Calculated properties

## MgNi2O3 [Immm]
r2SCAN+DMFT at 600 K with no U on the anions results
photon energy at which an insulator's DMFT absorption coefficient reaches 5 μm⁻¹: 4.5 eV
solar absorptance αs of the 200 nm insulating film (DMFT): 0.00 %
optical absorption coefficient α at λ = 5000 nm (DMFT): 0.0 per μm
DMFT reflectance at 5000 nm: 9 %
band gap in the paramagnetic state (DMFT optics): 3.4 eV

## kagome-staircase nickel orthovanadate
r2SCAN+DMFT at 600 K with no U on the anions results
photon energy at which an insulator's DMFT absorption coefficient reaches 5 μm⁻¹: 2.9 eV
solar absorptance αs of the 200 nm insulating film (DMFT): 10 %
optical absorption coefficient α at λ = 5000 nm (DMFT): 0.0 per μm
DMFT reflectance at 5000 nm: 15 %
band gap in the paramagnetic state (DMFT optics): 2.6 eV
measured: band gap = 2.35 eV (Kagome staircase, commensurate antiferromagnetic state, single crystal, 1.6 K, optical absorption)

## orthorhombic vanadyl sulfate
r2SCAN+DMFT at 600 K with no U on the anions results
photon energy at which an insulator's DMFT absorption coefficient reaches 5 μm⁻¹: 4.0 eV
DMFT solar absorptance of a 200 nm film: 9.7 %
optical absorption coefficient α at λ = 633 nm (DMFT): 1.0 per μm
DMFT reflectance at 633 nm: 11 %

## CaCoSi2O6 [C2/c]
PBEsol+DMFT at 600 K with no U on the anions results
photon energy at which an insulator's DMFT absorption coefficient reaches 5 μm⁻¹: 5.5 eV
optical absorption coefficient α at λ = 633 nm (DMFT): 0.0 per μm
DMFT reflectance at 633 nm: 8 %
paramagnetic-phase gap from DMFT optics: 3.5 eV
solar absorptance αs of the 200 nm insulating film (DMFT): 0.00 %

## orthorhombic manganese orthovanadate
r2SCAN+DMFT at 600 K with no U on the anions results
photon energy at which an insulator's DMFT absorption coefficient reaches 5 μm⁻¹: 2.1 eV
DMFT solar absorptance of a 200 nm film: 32 %
optical absorption coefficient α at λ = 633 nm (DMFT): 0.0 per μm
DMFT reflectance at 633 nm: 22 %
paramagnetic-phase gap from DMFT optics: 2.0 eV

## barium manganate(V) [R-3m]
PBEsol+DMFT at 600 K with no U on the anions results
photon energy at which an insulator's DMFT absorption coefficient reaches 5 μm⁻¹: 1.3 eV
optical absorption coefficient α at λ = 633 nm (DMFT): 2.1 per μm
DMFT reflectance at 633 nm: 14 %
paramagnetic-phase gap from DMFT optics: 0.7 eV
DMFT solar absorptance of a 200 nm film: 39 %

## rhombohedral ferric sulfate
PBEsol+DMFT at 600 K with no U on the anions results
photon energy at which an insulator's DMFT absorption coefficient reaches 5 μm⁻¹: 4.9 eV
optical absorption coefficient α at λ = 633 nm (DMFT): 0.0 per μm
DMFT reflectance at 633 nm: 6 %
paramagnetic-phase gap from DMFT optics: 4.3 eV
DMFT solar absorptance of a 200 nm film: 0.0 %

## ZnFe2Sb2O8(OH)2 [P21/c]
PBEsol+DMFT at 600 K with no U on the anions results
photon energy at which an insulator's DMFT absorption coefficient reaches 5 μm⁻¹: 2.3 eV
optical absorption coefficient α at λ = 633 nm (DMFT): 1.8 per μm
DMFT reflectance at 633 nm: 15 %
paramagnetic-phase gap from DMFT optics: 1.0 eV
solar absorptance αs of the 200 nm insulating film (DMFT): 32 %

## Ca2MnO4 [I4/mmm]
r2SCAN+DMFT at 600 K with no U on the anions results
photon energy at which an insulator's DMFT absorption coefficient reaches 5 μm⁻¹: 2.0 eV
solar absorptance αs of the 200 nm insulating film (DMFT): 39 %
optical absorption coefficient α at λ = 633 nm (DMFT): 3.1 per μm
DMFT reflectance at 633 nm: 22 %
band gap in the paramagnetic state (DMFT optics): 1.2 eV

## brunogeierite (iron orthogermanate)
PBEsol+DMFT at 600 K with no U on the anions results
photon energy at which an insulator's DMFT absorption coefficient reaches 5 μm⁻¹: 3.0 eV
optical absorption coefficient α at λ = 633 nm (DMFT): 0.8 per μm
DMFT reflectance at 633 nm: 14 %
paramagnetic-phase gap from DMFT optics: 0.7 eV
DMFT solar absorptance of a 200 nm film: 19.7 %
measured: optical gap = 2.3 eV (spinel, single crystal, approximate, optical absorption edge)

## BaFe2O4 [Cmc21]
PBEsol+DMFT at 600 K with no U on the anions results
photon energy at which an insulator's DMFT absorption coefficient reaches 5 μm⁻¹: 3.1 eV
optical absorption coefficient α at λ = 633 nm (DMFT): 0.0 per μm
DMFT reflectance at 633 nm: 11 %
paramagnetic-phase gap from DMFT optics: 2.4 eV
DMFT solar absorptance of a 200 nm film: 7.9 %

## spinel cobalt chromite
r2SCAN+DMFT at 600 K with no U on the anions results
photon energy at which an insulator's DMFT absorption coefficient reaches 5 μm⁻¹: 2.4 eV
DMFT solar absorptance of a 200 nm film: 21.1 %
optical absorption coefficient α at λ = 633 nm (DMFT): 0.0 per μm
DMFT reflectance at 633 nm: 18 %
paramagnetic-phase gap from DMFT optics: 2.2 eV
measured: band gap = 2.5 eV (single crystal, 10 K, optical conductivity onset from reflectivity)

## double perovskite Mn2CrSbO6
r2SCAN+DMFT at 600 K with no U on the anions results
photon energy at which an insulator's DMFT absorption coefficient reaches 5 μm⁻¹: 2.6 eV
DMFT solar absorptance of a 200 nm film: 19.1 %
optical absorption coefficient α at λ = 633 nm (DMFT): 0.0 per μm
DMFT reflectance at 633 nm: 15 %
paramagnetic-phase gap from DMFT optics: 2.1 eV

## SrNi2(AsO4)2 [R-3]
r2SCAN+DMFT at 600 K with no U on the anions results
photon energy at which an insulator's DMFT absorption coefficient reaches 5 μm⁻¹: 4.5 eV
solar absorptance αs of the 200 nm insulating film (DMFT): 0.00 %
optical absorption coefficient α at λ = 633 nm (DMFT): 0.0 per μm
DMFT reflectance at 633 nm: 10 %
paramagnetic-phase gap from DMFT optics: 3.2 eV

## Ni3O(OH)4 [P-3m1]
r2SCAN+DMFT at 600 K with no U on the anions results
photon energy at which an insulator's DMFT absorption coefficient reaches 5 μm⁻¹: 4.6 eV
DMFT solar absorptance of a 200 nm film: 0.3 %
optical absorption coefficient α at λ = 633 nm (DMFT): 0.0 per μm
DMFT reflectance at 633 nm: 8 %
paramagnetic-phase gap from DMFT optics: 2.9 eV

## spinel cobalt ferrite [Fd-3m]
PBEsol+DMFT at 600 K with no U on the anions results
photon energy at which an insulator's DMFT absorption coefficient reaches 5 μm⁻¹: 3.5 eV
optical absorption coefficient α at λ = 633 nm (DMFT): 0.0 per μm
DMFT reflectance at 633 nm: 10 %
paramagnetic-phase gap from DMFT optics: 2.9 eV
DMFT solar absorptance of a 200 nm film: 2.8 %